Computed values

We ran r²SCAN+D3(BJ) on the titanium selenide TiSe2 (#186) ((0001) in-plane biaxial strain of +0.8%) and found that its electronic DOS in a window of about ±0.2 eV centered on the Fermi energy is 0.249 states/eV per atom, its E_strained − E_unstrained is 1.062 meV per atom and its average of the two in-plane principal stresses (tension taken as positive) is 1.117 GPa.
We ran PBEsol on In4HgTe3 (Cmmm) and found that its electronic DOS in a window of about ±0.4 eV centered on the Fermi energy is 0.407 states/eV per atom.
When ScCuP2Se6 (#163) (at the lattice parameters of ScAgP2Se6) is calculated with LDA, the calculated band gap is 0.76 eV.
We ran PBEsol+D3 on matlockite-type BaFCl (P4/nmm) and found that its calculated smallest direct gap is 5.652 eV.
When the Ru-Ag-Cu compound RuAg2Cu3 (#156) ((0001) in-plane biaxial strain of +1.2%) is calculated with PBEsol (remark: doubtful), the net magnetic moment μ is 0.09 μ_B/atom.
We ran PET-OMat-S (machine-learned potential) on the Ta-Co-Ti compound TaCo6Ti5 (#65) and found that its polycrystalline shear modulus in the Voigt-Reuss-Hill approximation is 60.27 GPa, its Young's modulus (Voigt–Reuss–Hill average) is 160.7 GPa, its polycrystalline Poisson's ratio ν (Hill average) is 0.333, its polycrystalline longitudinal sound velocity is 5.518 km s⁻¹, its shear sound speed (polycrystalline) is 2.759 km s⁻¹ and its θ_D from elastic constants is 386.8 K.
When SrCuSF (#129) is calculated with PET-MAD-S 1.6 (machine-learned potential), the cell volume per atom is 16.8 Å3/atom. When it is measured, the volume is 16.94 Å³/atom (diffraction).
We ran r²SCAN+D3(BJ) on C5H6IN3O2 (#19) and found that its cell volume per atom is 12.1 Å3/atom. In the lab, it shows a volume of 12.28 Å³/atom (173 K, diffraction).
We ran PBEsol on Hf4Ru5Li (P4/mmm) and found that its calculated band gap is 0.00 eV.
When TaWMo4CuIr (#25) ((010) biaxial strain, ε_∥ = +3%, ε_⊥ = 0) is calculated with r²SCAN (remark: doubtful: the average over energy may be far from the value at the Fermi level itself, and can even change the other way), the electronic DOS in a window of about ±0.2 eV centered on the Fermi energy is 1.103 states/eV per atom.
When As2O3 (#160) (uniaxial strain ε = -3% along [1-100]) is calculated with r²SCAN+D3(BJ), the electron band mass is 1.22 m0.
We ran PBEsol on the Ru-Rh-Co compound RuRhCo4 (#12) and found that its electronic DOS in a window of about ±0.2 eV centered on the Fermi energy is 1.480 states/eV per atom, its spin polarization near the Fermi level is -42.31 % and its max. atomic spin moment m_s is 1.909 Bohr magnetons.
When MoWO6 (P4mm) is calculated with AM05 (remark: doubtful: it includes the strain energy of another functional's geometry), the heat of formation is -2.00 eV per atom.
When SrPtF6 (Fm-3m) (+1.5% biaxial strain in the (001) plane) is calculated with HSE06, the crystal density is 3.925 g/cm³, the average distance from each atom to its closest neighbor is 1.995 Å, the shortest Sr–neighbor distance in the first coordination shell is 2.394 Å, the longest Sr–neighbour distance in the first coordination sphere is 2.462 Å and the out-of-plane strain normal to (001) is -0.254 %.
When HfMnIr2 (Fm-3m) is calculated with PBEsol, the θ_D from elastic constants is 285.7 K.
When Sc8AsP5Se2 (#71) is calculated with PBEsol, the calculated band gap is 0.00 eV.